DFT results

Compound & Space group & Theory & Atomic volume [A^3/atom] & observed \\
\hline
antifluorite Ag₂Te & - & DFT-r2SCAN & 25.0 & Ag2Te (P21/c): volume 22.58 Å³/atom (295 K, diffraction) \\
La12Ni5Bi & Immm & DFT-r2SCAN & 29.4 & - \\
Cu11Mn13O32 & R3 & r²SCAN+U & 10.3 & - \\
HfPbS₃ & #62 & DFT-r2SCAN & 24.3 & volume 23.40 Å³/atom (diffraction) \\
Fe₃SiTi₂ & #194 & DFT-r2SCAN & 12.9 & - \\
PbTeY₂ & #141 & r²SCAN+rVV10 & 30.0 & - \\
FeGa₃Mn₂ & #12 & DFT-r2SCAN & 13.7 & - \\
N₂OSi₂ & #36 & DFT-r2SCAN & 11.9 & volume 11.81 Å³/atom (diffraction) \\
S₃Sb₄Se₃ & #26 & r²SCAN+rVV10 & 26.8 & - \\
Ga₄Mn₅Zn & #123 & DFT-r2SCAN & 14.2 & - \\
rhombohedral CuFeO₂ & - & DFT-HSE06 & 11.4 & volume 11.41 Å³/atom (diffraction) \\
GeInTe₃ & #148 & r²SCAN+rVV10 & 31.8 & - \\